According to DFT-PBEsol, Ba₂SbBr [R3̄m] has an incompressibility of 23 GPa.
At the r2SCAN+rVV10 level, ZrS2 [P63mc] (-0.5% biaxial strain in the (0001) plane) shows a volume of 22.9 A^3/atom.
At the DFT-r2SCAN level, Al₃BN₄ [R3m] shows a hole eff. mass (directional harmonic avg.) of 0.700 m₀.
According to r2SCAN+D3(BJ), 3R-tungsten disulphide [R3m] (+3% shear strain between [1-100] and [11-20]) (remark: doubtful) has a me* of 0.58 m₀.
According to optB88-vdW, cubic strontium titanium oxide (+1.2% biaxial strain in the (111) plane) has a calculated bandgap of 1.69 eV. In the lab, unstrained SrTiO3 (cubic perovskite, Pm-3m) shows a band gap of 3.2 eV.
According to rSCAN, WMoNb₂Se₈ [Pm] (+2% biaxial strain in the (001) plane) (remark: doubtful: the cells may differ in a second way, such as a distortion that only some of them made, so their differences needn't come from the stated change) has an average DOS within approximately ±0.4 eV of the Fermi level of 0.404 states/eV per atom.
At the DFT-r2SCAN level, Ni₂Pt₃Co₂ [I4mm] (+1.2% uniaxial strain along [110]) (remark: doubtful: the cells may be in different spin or electronic states, so their differences needn't come from the stated change) shows a volume of 12.9 A^3/atom.
According to rVV10, Ca₆SO₂Br₆ [P3̄1m] has a minimum optical phonon frequency ω_min at the Γ point (imaginary modes negative) of 54.58 cm⁻¹.
At the M06-HF level, Au₂CsAs [Cmcm] shows a calculated smallest valence-to-conduction band gap at the same k-point of 6.090 eV.
At the DFT-r2SCAN level, Ca2Au4AgSn3 [P-4m2] (on the lattice of Sr2Au4AgSn3) shows a calculated bandgap of 0.00 eV.
According to r2SCAN+rVV10, PtSCl₂ [P1̄] has a longest Cl bond length in the first coordination shell of 2.387 angstrom.
At the r2SCAN+rVV10 level, TiSn2Pt2S10 [P3m1] (remark: doubtful: the gap is so narrow that the bands may be inverted) shows a me* of 1.07 m₀.
According to DFT-r2SCAN, CuNi₂Pd₄Co [P4mm] (-1% biaxial strain in the (001) plane) (remark: doubtful: the k-mesh, or the interpolation on it, may be too coarse) has a net spin moment of 0.60 μ_B/atom.
At the r2SCAN0 level, InGaAl6P8 [Cm] shows a calculated bandgap of 3.22 eV.
According to mBJ, ScInS3 [P2/m] has a me* of 0.64 m₀.
According to r2SCAN+D3(BJ), C₁₆H₂₈N₂O₂Zn [C2] (remark: doubtful: the cell isn't fully relaxed) has a volume of 8.5 A^3/atom. When C16H28N2O2Zn (C2) is measured, the volume is 8.84 Å³/atom (110 K, diffraction).